DFT results

Q: What does r²SCAN give for Gd2S3-type yttrium oxide [Pnma]?
A: The bulk elastic modulus is 156 GPa.
In experiments on Y2O3 (Ia-3), the bulk modulus is 148.9 GPa (polycrystal, 99.7% dense, ultrasonic).

Task: estimate the r2SCAN+rVV10 result for BeK₄As₂ [R3̄m].
Answer: bulk elastic modulus 18 GPa

Task: estimate the r²SCAN result for SrLaMgRuO6 [Pc].
Answer: bulk elastic modulus 149 GPa

Task: estimate the r²SCAN result for V₄CuLi₃O₁₂ [C2].
Answer: bulk elastic modulus 21 GPa

Task: estimate the r2SCAN+rVV10 result for Sr6ZrSe8 [Fm-3m].
Answer: bulk elastic modulus 43 GPa

Q: What does r2SCAN+rVV10 give for ZnCu₂SiTe₄ [I4̄]?
A: The bulk elastic modulus is 60 GPa.

Task: estimate the r2SCAN+U+rVV10 result for K₆Na₂MnW₆O₂₄·12H₂O [R3̄m].
Answer: bulk elastic modulus 40 GPa

Q: What does r²SCAN give for Ni₄ThDy [Pmmm]?
A: The bulk elastic modulus is 118 GPa.